compound	space group	case	observed	theory	result
W2SeTe3	Cm	sheet, 4 layers	-	HSEsol	calculated min. direct gap 0.789 eV
trigonal Cd2CsP2Rb	P-3m1	(11-20) surface, 11.0 Å thick layer	-	HISS	calculated min. direct gap 1.640 eV
hexagonal Se2Zr	P-6m2	nanosheet, 3-layer slab	bulk Se2Zr (P-3m1): smallest direct gap = 1.61 eV	HSE03	calculated min. direct gap 1.598 eV
orthorhombic LaO3	Cmcm	(001) surface, 8.3 Å thick layer	-	r²SCAN+SOC	calculated min. direct gap 1.059 eV
orthorhombic ISY	Pmmn	nanosheet, 2-layer slab	-	HISS	calculated min. direct gap 4.153 eV; direction-averaged hole mass m_h (harmonic mean) 0.439 mₑ
hexagonal Al3As2Sb	P6_3mc	(10-10) surface, 3.6 Å thick layer	-	DFT-HSE06	calculated min. direct gap 2.499 eV
LiAuS2	C2/m	(010) surface, 12.4 Å film	-	HSEsol	calculated min. direct gap 1.105 eV
monoclinic GeSi2	P2_1/m	-	-	DFT-HSE06	calculated min. direct gap 1.196 eV
rhombohedral AuBa2IO2	R-3m	(11-20) surface, 8.7 Å thick layer	-	DFT-HSE06	calculated min. direct gap 3.290 eV
monoclinic BaMoO4	P2_1/m	(001) surface, 22.4 Å thick layer	bulk BaMoO4 (scheelite, I41/a): optical gap = 4.5 eV (powder, ball-milled 5 h at 500 rpm, crystallite size 24 nm, UV-Vis absorption)	HLE16	calculated min. direct gap 3.895 eV
trigonal Br6KNaTe	P312	-	-	DFT-HSE06	calculated min. direct gap 3.311 eV
orthorhombic AgInS2	Pmn2_1	(100) surface, 10.3 Å thick layer	bulk AgInS2 (I-42d): band gap = 1.87 eV (300 K)	DFT-r2SCAN	calculated min. direct gap 1.199 eV
trigonal Ba3PoSe2	P-3m1	-	-	DFT-HSE06	calculated min. direct gap 2.502 eV
ScIn3S6	P21/m	(010) surface, 5.7 Å film	-	DFT-HSE06	calculated min. direct gap 2.078 eV
trigonal Ag2CaS2	P-3m1	-	-	N12-SX	calculated min. direct gap 1.872 eV
Sr2SnI6	C2/m	sheet, 1 layer	-	HSE06+D3	calculated min. direct gap 3.450 eV; direction-averaged hole mass m_h (harmonic mean) 1.241 mₑ